DFT results

## B3 zinc(II) oxide, -2% biaxial strain in the (111) plane
HSE06@PBE results
theoretical minimum direct band gap: 2.468 eV
experiment: unstrained ZnO (zinc blende, F-43m): band gap 3.27 eV

## SiGe (Pmma)
HSE06 results
theoretical minimum direct band gap: 1.202 eV

## caesium chloride (Fm-3m), on the lattice of RbCl
GW (G0W0@PBE) results
theoretical minimum direct band gap: 7.469 eV
experiment: unstrained CsCl (Pm-3m): band gap 8.3 eV

## wurtzite beryllia (P63mc)
PBEsol results
theoretical minimum direct band gap: 7.514 eV
experiment: band gap 10.6 eV (wurtzite)

## zinc-blende CdSe (F-43m), at 4.5 GPa
GW (G0W0@PBEsol) results
theoretical minimum direct band gap: 1.398 eV
experiment: CdSe (zincblende, F-43m) at ambient pressure: band gap 1.7 eV (300 K)

## half-Heusler LiAlSi
HSE06 results
theoretical minimum direct band gap: 2.307 eV

## SrMg2N2 (P-3m1)
PBEsol results
theoretical minimum direct band gap: 1.808 eV

## YAlN2 (P3m1)
PBEsol+SOC results
theoretical minimum direct band gap: 2.382 eV